First-principles data

When Pb2SbTe [R-3m] is calculated with r²SCAN, the hyperbolic window width ΔE is 0.00 eV, the metric chroma (C*) is 5, the CIE L* is 87, the red–green coordinate a* is -3, the color coordinate b* is -4 and the minimum plasma energy over polarizations is 5.40 eV. We ran HSE06 on stannous tungstate [P2/c, monoclinic] and found that its calculated band gap is 3.34 eV. Measurements on SnWO4 (β, P213) find a band gap of 2.7 eV (approximate). We ran GW (G₀W₀@r2SCAN) on ZnInGeN3 [P2_1, monoclinic] (start: r²SCAN) and found that its calculated band gap is 1.97 eV. We ran r²SCAN on LiAuGa [P6_3/mmc, hexagonal] and found that its calculated band gap is 0.00 eV. When barium thiocyanate [C2/m, monoclinic] is calculated with r²SCAN (remark: without LO-TO splitting), the ω_max(Γ) is 2103 cm-1. We ran r²SCAN on Sc2Ru3Si [P63/mmc] (remark: the magnetic order is undecided) and found that its maximum on-site magnetic moment is 0.69 μB, its volume magnetization μ0M is 0.22 T, its Fermi-level spin polarization magnitude is 5 % and its lowest energy among non-FM spin configurations, referenced to FM is 2.2 meV per magnetic atom. We ran r²SCAN on dicesium molybdate [Fddd, orthorhombic] and found that its atomic volume is 24.9 Å3/atom. In experiments on Cs2MoO4 (Pnma), the volume is 23.15 Å³/atom (diffraction). When BeRh2O4 [Pnma, orthorhombic] (temperature: 300, grain: 20, mass of: Be, mass: 24.3) is calculated with Boltzmann equation in r2SCAN, with Be's mass set to 24.3, the off-diagonal share of the phonon thermal conductivity at 300 K from r2SCAN Boltzmann transport with one atomic species assigned a different mass is 0.0 %, the four-phonon contribution to the total scattering rate of heat-carrying phonons at 300 K with one element's mass modified (BTE, r2SCAN) is 2 %, the mean free path Λ50 at which the normalized cumulative κ_lat reaches 0.5 (r²SCAN BTE, one element's mass modified, T = 300 K) is 212.3 nm and the average lattice thermal conductivity at 300 K for a grain size of 20 nm (BTE, r2SCAN, atomic mass of one element modified) is 9.02 W/(m·K). When 2H-MoSe2 [P63/mmc] is calculated with r2SCAN+D4, the average electron effective mass is 0.75 m₀. Experiment gives MoSe2 (1H monolayer, P63/mmc) an electron mass of 0.8 m_e (monolayer, temperature dependence of Shubnikov-de Haas oscillation amplitude). We ran HSE06 on NaAgF4 [I4/mcm] (remark: without LO-TO splitting) and found that its ω_max(Γ) is 593 cm-1. When ZnCN2 [I-42d] is calculated with r2SCAN+D4, averaged at 300 K, the average effective mass of holes is 2.17 m₀. When sodium cobalt oxide [P6_3/mmc, hexagonal] is calculated with r2SCAN+U, the atomic volume is 9.3 Å3/atom. We ran strained cells' levels (r2SCAN, without spin-orbit coupling) on NaAlS2 [R-3m, rhombohedral] (temperature: 300, bands: hse06, carriers: holes, doping: 19) and found that its DP constant for holes is 2.5 eV. When manganese(IV) fluoride [P4_332, cubic] is calculated with r2SCAN+U, the heat of formation is -2.42 eV atom⁻¹. Experiment gives MnF4 (phase not stated) a formation enthalpy of -1108 kJ/mol (298 K). We ran HSE06 on CsGaTe2 [I-4m2, tetragonal] and found that its calculated min. direct gap is 1.32 eV. When ZrSeS2 [Pm, monoclinic] is calculated with r2SCAN+rVV10, the average electron effective mass is 0.31 m₀.